Relaxed structures from a DFT study of Er on Ge's site in GeSi (F-43m)

They can include metastable forms and reference structures, such as a clean host or a free molecule. Learned potentials proposed many of the starting structures, and made any amorphous part.

A periodic cell (ErGe26Si27, charge +1), relaxed in r2SCAN with forces of up to 0.24 eV/Å left:
54
Lattice="-8.3202 0 8.3202 0 8.3202 8.3202 -8.3202 8.3202 0" pbc="T T T"
Ge -2.765 0.392 2.755
Ge -5.582 2.914 2.758
Ge -8.358 5.544 2.917
Si -4.153 4.257 4.155
Si -6.921 7 4.182
Si -9.631 9.868 4.239
Ge -5.293 0.073 5.301
Ge -2.754 2.919 5.585
Ge -11.024 5.495 5.577
Ge -5.569 5.567 5.57
Ge -8.324 8.356 5.568
Si -6.928 4.13 6.932
Si -9.685 6.945 6.944
Si -4.179 6.997 6.922
Si -12.417 9.741 6.9
Si -6.937 9.766 6.936
Si -9.659 12.61 6.994
Ge -11.022 2.777 8.271
Ge -8.308 5.529 8.312
Ge -13.831 5.616 8.288
Ge -11.072 8.341 8.311
Ge -5.569 8.355 8.32
Ge -13.966 10.944 8.289
Ge -8.328 11.138 8.332
Ge -2.917 5.538 8.366
Er -8.501 15.6 8.482
Si -15.441 9.522 9.575
Si -4.244 9.869 9.626
Si -9.708 4.181 9.712
Si -6.938 6.944 9.689
Si -12.478 7 9.719
Si -9.702 9.733 9.709
Si -12.578 12.327 9.671
Si -6.988 12.607 9.666
Si -10.4 14.907 10.407
Ge -8.268 2.775 11.024
Ge -5.569 5.495 11.025
Ge -11.074 5.606 11.079
Ge -8.303 8.34 11.078
Ge -13.903 8.395 11.068
Ge -11.103 11.078 11.112
Si -12.247 15.104 12.251
Si -6.894 9.738 12.427
Si -9.714 7 12.482
Si -12.483 9.694 12.489
Si -15.247 12.473 12.463
Si -9.663 12.337 12.58
Ge -8.279 5.616 13.833
Ge -11.064 8.394 13.908
Ge -13.856 11.112 13.856
Ge -8.286 10.95 13.967
Si -14.923 15.297 14.928
Si -12.467 12.474 15.25
Si -9.573 9.533 15.441
